First-principles data

When IrSb (space group Fm-3m, cubic) is calculated with RPA@r2SCAN, the ΔH<sub>f</sub> is 0.2 eV/atom.

We ran DFT-HSE06 on Fe<sub>3</sub>CoMn<sub>2</sub> (space group C2/m, monoclinic) (-1.6% (001) biaxial strain) (remark: doubtful: the run may have ended in a false, metastable or unconverged electronic or spin state) and found that its mean density of states in a window of roughly ±0.2 eV centred on E<sub>F</sub> is 0.433 states/eV per atom, its spin polarization near the Fermi level is -21.18 % and its maximum spin magnetic moment on a single atom is 2.831 μB.

We ran SevenNet-l3i5 (machine-learned potential) on NiGe<sub>4</sub> (space group P3<sub>1</sub>21, trigonal) and found that its C<sub>44</sub> is 21.95 GPa, its Poisson's ratio ν<sub>H</sub> in the Hill approximation is 0.395, its longitudinal wave velocity of the polycrystalline aggregate is 4.027 km/s, its v<sub>t</sub> (polycrystal) is 1.678 km/s and its elastic Debye temperature θ<sub>D</sub> is 219.8 K.

When RhNi<sub>7</sub> (space group Fm-3m, cubic) is calculated with DFT-r2SCAN, the net magnetization is 0.8 Bohr magnetons per atom.

We ran DFT-r2SCAN on Au2Ag2SnBi (space group Cmcm) and found that its mean density of states in a window of roughly ±0.4 eV centred on E<sub>F</sub> is 0.344 states/eV per atom.

We ran rVV10 on C4H3BrN2 (space group P21/c) and found that its ΔH<sub>f</sub> is 0.0 eV/atom.

We ran DFT-HSE06 on NiSe<sub>5</sub>SF<sub>2</sub> (space group P1, triclinic) and found that its theoretical VBM–CBM gap is 2.0 eV.

When WC-type RuB (at a pressure of 6 GPa) is calculated with DFT-r2SCAN, the theoretical VBM–CBM gap is 0.0 eV.

We ran PET-OMat-S (machine-learned potential) on W<sub>2</sub>Zr<sub>3</sub>N<sub>5</sub> (space group P-6m2, hexagonal) and found that its bulk modulus B<sub>0</sub> is 271 GPa.

We ran DFT-r2SCAN on Pb<sub>5</sub>TaSb<sub>3</sub>O<sub>15</sub> (space group P3m1, trigonal) and found that its crystal density is 9.342 g cm⁻³, its mean distance to the closest neighbouring atom is 2.065 Å, its lattice constant a is 5.691 Å, its cell parameter along the c axis is 11.55 Å and its average distance from the Pb site to its first coordination shell is 2.605 Å.

We ran DFT-r2SCAN on TiMn<sub>4</sub>In (space group F-43m, cubic) (remark: doubtful) and found that its bulk modulus B<sub>0</sub> is 86 GPa.

When C<sub>4</sub>HN<sub>5</sub> (space group P2<sub>1</sub>/c, monoclinic) (uniaxial strain ε = +1% along [100]) is calculated with evGW0@r2SCAN, the theoretical E<sub>g</sub>^dir is 7.231 eV.

When AgSeO₃ (space group P2₁/m, #11) (on the lattice of AgTeO3) is calculated with GW (G0W0 from PBEsol), the theoretical VBM–CBM gap is 1.2 eV.

We ran BEEF-vdW on PtAl<sub>4</sub>Ge (space group P4/mmm, tetragonal) (remark: without LO-TO splitting) and found that its ω<sub>max</sub>(Γ) is 346 cm⁻¹.

When Nb2S5 (space group C2/m) is calculated with DFT (LDA) (remark: doubtful: it includes the strain energy of another functional's geometry), the ΔH<sub>f</sub> is -0.9 eV/atom.

When TaW<sub>3</sub>Cu<sub>2</sub> (space group Cmmm, orthorhombic) (uniaxial strain ε = -3% along [010]) is calculated with HISS, the mean density of states in a window of roughly ±0.2 eV centred on E<sub>F</sub> is 0.499 states/eV per atom, the energy difference ΔE with respect to the unstrained lattice is 11.51 meV per atom and the uniaxial tensile stress (negative in compression) is -8.304 GPa.

We ran r2SCAN-L on Li<sub>8</sub>Ag (space group I4/mmm, tetragonal) and found that its theoretical VBM–CBM gap is 0.0 eV.

When AuCd5Ga4 (space group R-3m) is calculated with DFT-r2SCAN, the ΔH<sub>f</sub> is 0.1 eV/atom.

We ran DFT-PBEsol on D024 TiPt3 (space group P63/mmc) (-2% biaxial strain in the (0001) plane) and found that its cell volume per atom is 14 Å^3/atom. In experiments on unstrained TiPt3 (P-3m1), the volume is 14.61 Å³/atom (diffraction).

When C9H8BrNO (space group P-1) (at 8 GPa) is calculated with optB88-vdW, the theoretical VBM–CBM gap is 2.6 eV.

When WF<sub>4</sub> (space group I4/mmm, tetragonal) is calculated with DFT-r2SCAN, the mean density of states in a window of roughly ±0.2 eV centred on E<sub>F</sub> is 0.858 states/eV per atom.

When LaMn<sub>2</sub>Si<sub>2</sub>N (space group Cmmm, orthorhombic) (uniaxial strain ε = +0.5% along [100]) is calculated with OFR2, the mean density of states in a window of roughly ±0.4 eV centred on E<sub>F</sub> is 0.573 states/eV per atom and the maximum spin magnetic moment on a single atom is 2.248 μB.

We ran DFT-HSE06 on PbGeSi<sub>3</sub> (space group Imm2, orthorhombic) and found that its theoretical E<sub>g</sub>^dir is 0.891 eV.

When Ti<sub>6</sub>Ga<sub>2</sub>C (space group P4/mmm, tetragonal) is calculated with PET-OMat-S (machine-learned potential), the VRH shear modulus G is 67.03 GPa, the VRH Young's modulus is 171.0 GPa, the C<sub>11</sub> is 225.2 GPa, the C<sub>12</sub> is 85.81 GPa, the C<sub>13</sub> is 87.51 GPa and the C<sub>33</sub> is 177.5 GPa.

We ran DFT-PBEsol on Zr<sub>2</sub>TiRh<sub>3</sub> (space group Immm, orthorhombic) and found that its cell volume per atom is 17 Å^3/atom.

We ran DFT-PBEsol on ZrRuFePb (space group F-43m, cubic) and found that its bulk modulus B<sub>0</sub> is 187 GPa.

When UPtGa<sub>5</sub> (space group P4/mmm, tetragonal) is calculated with DFT-PBEsol, the ΔH<sub>f</sub> is -0.4 eV/atom.

We ran DFT-HSE06 on AgPbOBr (space group P4/nmm, tetragonal) and found that its theoretical VBM–CBM gap is 1.2 eV.

When MgLaNi2Ga2 (space group P-3m1) is calculated with SevenNet-l3i5 (machine-learned potential), the ΔH<sub>f</sub> is -0.5 eV/atom.

We ran GFN1-xTB (tight binding) on AgCu<sub>2</sub>I<sub>4</sub> (space group P-42m, tetragonal) (remark: without LO-TO splitting) and found that its ω<sub>max</sub>(Γ) is 190 cm⁻¹.

When CaAu4Bi4 (space group I4/m) is calculated with PET-OMat-S (machine-learned potential), the VRH shear modulus G is 6.71 GPa, the VRH Young's modulus is 19.09 GPa, the C<sub>11</sub> is 49.45 GPa, the C<sub>12</sub> is 29.73 GPa, the C<sub>13</sub> is 36.72 GPa and the C<sub>33</sub> is 73.47 GPa.

When V<sub>3</sub>Se<sub>4</sub> (space group P-1, triclinic) ([001] axis strained by +1.5%, remaining dimensions unchanged) is calculated with DFT-PBEsol, the mean distance to the closest neighbouring atom is 2.460 Å, the shortest bond length from V to its first coordination sphere is 2.414 Å and the distance from V to its farthest first-shell neighbor is 2.813 Å.